DFT (r2SCAN) run on ClCs16F15 (Fm-3m, #225) finished: mass density = 5.09 g/cc, energy relative to the most stable decomposition products = 83 meV/atom, cohesive energy = 3.52 eV atom⁻¹
DFT (r2SCAN) run on GdNi2Ga (Pna21) finished: volume per atom = 16.0 Å3/atom
hybrid DFT (HSE06) run on LiBiBr4 (lithium bismuth bromide) (C2/m, #12) finished: calculated bandgap = 3.11 eV
DFT (r2SCAN) run on hcp hafnium metal, (11-22) surface plane finished: surface energy σ = 2.17 J/m²
DFT (r2SCAN) run on S2Se3Y4 (C2/m, #12), (201) surface plane finished: surface energy σ = 0.51 J/m²
G₀W₀@r²SCAN run on PbSn4Te5 (lead tin telluride) (R-3m, #166) finished: one-shot GW band gap = 0.36 eV
a search for surface states (r²SCAN+rVV10) run on Ag2GaInSe2Te2 (C2, #5) (remark: may differ on a face or cut of like energy) finished: calculated intrusion of empty surface bands into the bulk gap = 0.00 eV, calculated energy by which filled surface states extend into the bandgap = 0.00 eV, calculated combined extension of occupied and unoccupied surface states into the gap = 0.00 eV
DD-RSH-CAM with spin-orbit coupling run on wurtzite-stannite Cu2HgS4Si finished: calculated bandgap = 2.14 eV
hybrid DFT (HSE06) run on LaNb7O12 (P21/c) finished: ΔEf = -2.67 eV atom⁻¹
vdW-DF-cx run on intermetallic BaGa (R-3m, #166) finished: mass density = 4.60 g/cc, energy relative to the most stable decomposition products = 42 meV/atom, electronic DOS g(EF) = 0.43 per eV per atom
r²SCAN+rVV10 run on Na4O5Te (P-1, #2) finished: volume per atom = 11.8 Å3/atom [measured: volume = 11.88 Å³/atom (diffraction)]
rev-vdW-DF2 run on intermetallic Ba2PtCu (R3m, #160) finished: mass density = 6.23 g/cc, energy relative to the most stable decomposition products = 38 meV/atom, electronic DOS g(EF) = 1.05 per eV per atom
r²SCAN+U run on Na4Ni5O10 (sodium nickel oxide) (P-1, #2), (2-21) surface plane, on: anion finished: CH3 adsorption energy at an anion site = -0.11 eV
r²SCAN+rVV10 run on Sn2P2Se6 (Pc), (010) surface finished: surface energy σ = 0.25 J/m²
hybrid DFT (HSE06) run on As4KN3O6 (P6/mmm, #191) finished: calculated bandgap = 4.03 eV
DFT (r2SCAN) run on K2Ag4Se3 (potassium silver selenide) (C2/m, #12) (remark: another defect is cheaper) finished: lowest antisite pair formation energy = 1.35 eV
DFT (r2SCAN) run on GeO5Sr3 (I4/mcm, #140) finished: compression modulus = 88 GPa
DFT (r2SCAN) run on Tl3DySe3 (P21/m) finished: mass density = 7.35 g/cc, energy relative to the most stable decomposition products = -3 meV/atom
RPBE run on intermetallic MgCuSn (F-43m, #216) (remark: +1.11 eV on another face) finished: RPBE adsorption energy difference E_ads(H) − E_ads(S) = 1.59 eV
r²SCAN+rVV10 run on chalcopyrite-type zinc tin antimonide finished: elongation of the equilibrium crystal habit = 1.01, flatness of the equilibrium crystal shape = 1, Wulff area ratio A_{hkl}/A_total for the dominant form = 42 %, ⟨γ⟩_Wulff = 0.676 J/m², formation energy of a 5 nm nanoparticle = 0.079 eV atom⁻¹, Wadell sphericity of the Wulff polyhedron = 0.97
DFT (r2SCAN) run on Zn3As2 (trizinc diarsenide) (P42/nmc, #137) finished: volume per atom = 20.3 Å3/atom [measured: volume = 20.33 Å³/atom (diffraction)]
DFT (r2SCAN) run on Nb2Ni3Si Laves phase finished: compression modulus = 223 GPa
DFT (r2SCAN) run on ZrRh3B (zirconium rhodium boride) (Pm-3m, #221) finished: ΔEf = -0.80 eV atom⁻¹
r²SCANh run on PtS (platinous sulfide) (P42/mmc, #131) finished: volume per atom = 18.6 Å3/atom [measured: volume = 18.36 Å³/atom (diffraction)]
DFT (r2SCAN) run on Sc3HfN4 (Cmmm), interstitial S finished: S binding energy (one added atom) = -6.36 eV, volume occupied by a single inserted S atom = 20.9 Å³, net spin moment change of the simulation cell after inserting one sulfur atom = 0.00 Bohr magnetons
r²SCAN+rVV10 run on K2MgZnF6 (potassium magnesium zinc fluoride) (Fm-3m, #225) finished: ΔEf = -3.26 eV atom⁻¹
hybrid DFT (HSE06) run on NaBaAlH6 (F-43m) finished: calculated Eg (direct) = 3.93 eV
r²SCAN+U run on O'3-NaNiO2 (C2/m), element: O, face: (0 1 0) finished: formation energy of a surface O vacancy = 0.95 eV
DFT (r2SCAN) run on intermetallic Er2OsAl3 (P63/mmc, #194) finished: mass density = 9.02 g/cc, energy relative to the most stable decomposition products = -114 meV/atom, electronic DOS g(EF) = 0.53 per eV per atom
r²SCAN+rVV10 run on Sr3TaO6 (strontium tantalum oxide) (P21/c, #14) finished: compression modulus = 110 GPa
DFT (r2SCAN) run on dolomite-type barium titanium borate, (0001) surface plane finished: surface energy σ = 0.70 J/m²
hybrid DFT (HSE06) run on AlAsO3 (aluminium arsenite) (R-3, #148) finished: calculated bandgap = 5.24 eV